wurtzite-derived Mg2PN3 was studied in RS-DDH, where its calculated min. direct gap equals 6.492 eV. AlB5N5P [P-6m2] was studied in MGGAC, where its calculated min. direct gap equals 1.699 eV. Within TASK, hexagonal NiSrO3 [P63/mmc] is found to have a calculated min. direct gap of 1.921 eV. Within HSE06, rhombohedral BiLuC3N6 [R3] ((0001) biaxial strain, ε = +2%) is found to have a calculated min. direct gap of 4.086 eV, a strain-induced change in total energy of 2.886 meV/atom and a mean in-plane stress σ_∥ (positive = tensile) of 1.590 GPa. Experiment gives In0.2Ga0.8N (alloy, P63mc) a band gap of 2.58 eV (film, 51 nm, band-edge photoluminescence peak). monoclinic ordered In0.2Ga0.8N [Cm] (pressurized to 1.5 GPa) was studied in HSE06, where its calculated min. direct gap equals 2.262 eV. Within HSE06, tetragonal ordered Cd0.5Zn0.5Te [P-4m2] (uniaxial strain ∥ [110]: +3%, transverse dimensions constant) is found to have a calculated min. direct gap of 1.585 eV, a median of the optical transition energies of 5.148 eV, a strain-induced change in total energy of 4.687 meV/atom and a σ (uniaxial, tension positive) of 1.712 GPa. C26H18N4Ni [Cmc21] was studied in DD-RSH-CAM, where its calculated min. direct gap equals 3.031 eV. Within HSEsol, rhombohedral AlGa3Zn2O8 [R-3m] is found to have a calculated min. direct gap of 4.743 eV. trigonal NiKO6I [P312] was studied in r2SCAN, where its calculated min. direct gap equals 1.696 eV. Within r2SCAN+D3(BJ)-ATM, C10H4Cl2N4Te4 [P21/c] is found to have a calculated min. direct gap of 0.818 eV. triclinic TlC4O2F2 [P-1] (-1.5% uniaxial deformation along [010]) was studied in B3PW91, where its calculated min. direct gap equals 4.391 eV. orthorhombic ordered Rb0.25K0.75I [Cmmm] (with the lattice vectors of RbTl3I4) was studied in DSH, where its calculated min. direct gap equals 6.459 eV. Within MGGAC, tetragonal MgC2 [P42/mnm] ((001) biaxial strain, ε = +1.6%) is found to have a calculated min. direct gap of 3.630 eV. Within PBEsol, tetragonal Hf2GeSiO8 [I-4] is found to have a calculated min. direct gap of 4.654 eV. rhombohedral Pb2HgBa4 [R-3m] (with the lattice vectors of Sr4HgPb2) was studied in HSE06, where its calculated min. direct gap equals 0.618 eV. Measurements on unstrained GaAgO2 (β, cristobalite structure, Pna21) find a band gap of 2.18 eV. Within DSH, delafossite GaAgO2 [R-3m] (-0.8% uniaxial deformation along [0001]) is found to have a calculated min. direct gap of 4.084 eV. orthorhombic PbTlI2Br [Pmmm] (pressurized to 1.5 GPa) was studied in r2SCAN, where its calculated min. direct gap equals 1.712 eV. Within HSE06@PBE, orthorhombic TaBiSr2O6 [Amm2] (with the lattice vectors of Ba2BiTaO6) is found to have a calculated min. direct gap of 2.606 eV. Within PBE0, monoclinic PbGe2Cl6 [C2/m] (uniaxial strain ∥ [100]: -3%, transverse dimensions constant) is found to have a calculated min. direct gap of 4.432 eV. Within DD-r2SCANH, triclinic C6H6N4O2 [P-1] is found to have a calculated min. direct gap of 5.928 eV. Experiment gives unstrained FeSi (P213) a smallest direct gap of 0.08 eV (single crystal, 4.2 K, infrared reflectivity and THz spectroscopy). Within AK13, ε-FeSi [P213] (+3% uniaxial deformation along [110]) is found to have a calculated min. direct gap of 0.274 eV. tetragonal VYSrBaO6 [I-4] (with the lattice vectors of BaSrYTaO6) was studied in HSE06, where its calculated min. direct gap equals 2.822 eV. trigonal SnZr2SSe5 [P3m1] was studied in r2SCAN50, where its calculated min. direct gap equals 3.942 eV. InAl5As3P3 [P3m1] (-2.25% uniaxial strain along [11-20], other dimensions held) was studied in HSE06, where its calculated min. direct gap equals 1.994 eV, its directional harmonic mean hole mass ⟨1/m_h*⟩⁻¹ equals 0.316 m₀, its strain-induced change in total energy equals 5.389 meV/atom and its σ (uniaxial, tension positive) equals -3.445 GPa. Within DD-RSH-CAM, InO [P41212] is found to have a calculated min. direct gap of 4.418 eV and a median of the optical transition energies of 7.109 eV. KTlI2 [R-3m] (at 6 GPa) was studied in DD-RSH-CAM, where its calculated min. direct gap equals 4.044 eV. Within HSE06, tetragonal Rb2GeBr2I2 [I4/mmm] ((001) biaxial strain, ε = -2%) is found to have a calculated min. direct gap of 1.575 eV, a directional harmonic mean hole mass ⟨1/m_h*⟩⁻¹ of 0.152 m₀, a strain-induced change in total energy of 4.542 meV/atom and a mean in-plane stress σ_∥ (positive = tensile) of -0.940 GPa. Within HSE06, CdLi2SiTe4 [I-42m] is found to have a calculated min. direct gap of 2.131 eV. In the lab, HfO2 (phase not stated) shows a smallest direct gap of 5.9 eV. cubic HfO2 [Pa-3] was studied in evGW@r2SCAN, where its calculated min. direct gap equals 6.715 eV and its median of the optical transition energies equals 11.42 eV. orthorhombic TaLu2YO7 [Cmcm] was studied in PBE0, where its calculated min. direct gap equals 5.801 eV. Within SCAN, tetragonal CuKH3 [I4/mmm] (with the lattice vectors of KAuH3) is found to have a calculated min. direct gap of 1.540 eV. As measured, GaSe (P63mc) has a band gap of 3.0 eV (film, 2 layers, 77 K, scanning tunnelling spectroscopy). 4H-GaSe (+2.4% uniaxial deformation along [1-100]) was studied in r2SCAN+D3(BJ), where its calculated min. direct gap equals 1.202 eV.